Calculated properties

- CrO2Pd [R-3m]: PBE+D3 compression modulus 176 GPa
- zincochromite (Cr2O4Zn): PBEsol+U (remark: on the crystal relaxed again in that, with a U of 2.8 eV on Cr) optical permittivity ε_opt 5.23
- LaO4P [P2_1/c], r²SCAN-relaxed geometry: G0W0@r²SCAN theoretical lowest direct bandgap 9.17 eV; vs expt.: band gap = 8.7 eV
- GdH2NO5 [P2_1]: r²SCAN cell length a 6.323 Å, unit-cell parameter c 7.733 Å, unit cell parameter beta 96.50 degrees
- CdCl2 [R-3m], r2SCAN+rVV10 optimized structure: CAM-B3LYP theoretical lowest direct bandgap 8.01 eV; vs expt.: band gap = 6.4 eV (single crystal, near-normal-incidence reflectance)
- rock-salt AgCl [Fm-3m]: r²SCAN cohesive energy per atom 2.71 eV per atom; vs expt.: cohesive energy = 533.3 kJ/mol (enthalpy of atomisation at 298.15 K)
- CsGdHgSe3 [Cmcm]: vdW-DF3-opt2 cell length a 4.277 Å, lattice constant b 15.764 Å, unit-cell parameter c 11.071 Å; vs expt.: a = 4.276, b = 15.877, c = 11.114 Å (153 K, diffraction, on the paper's own axes)
- Ca12Al14O33 [I-4]: PBE0 theoretical lowest direct bandgap 3.97 eV; vs expt.: Ca12Al14O33 (I-43d): band gap = 7.0 eV (stoichiometric insulating C12A7, approximate)
- Mg2Si [Fm-3m]: vdW-DF2 effective isotropic shear modulus μ 43.2 GPa, isotropic modulus of elasticity E 100 GPa, ν_iso 0.162, elastic constant C11 109 GPa, elastic constant C12 19.7 GPa, elastic constant C13 19.7 GPa; vs expt.: shear modulus = 47.6 GPa (Voigt average from measured stiffnesses), Young's modulus = 110 GPa (resonant ultrasound), Poisson's ratio = 0.18, C11 = 121 GPa, C12 = 22 GPa
- cubic double perovskite Ba2O6TaYb: PBE+D3 cell length a 8.416 Å; vs expt.: a = 8.39 Å (diffraction)
- forsterite (Mg2O4Si): rev-vdW-DF2 compression modulus 123 GPa; vs expt.: bulk modulus = 127.5 GPa (forsterite, ultrasonic)
- Nb2O15Pb2Se4 [C2/c]: GGA-PBE theoretical lowest direct bandgap 2.87 eV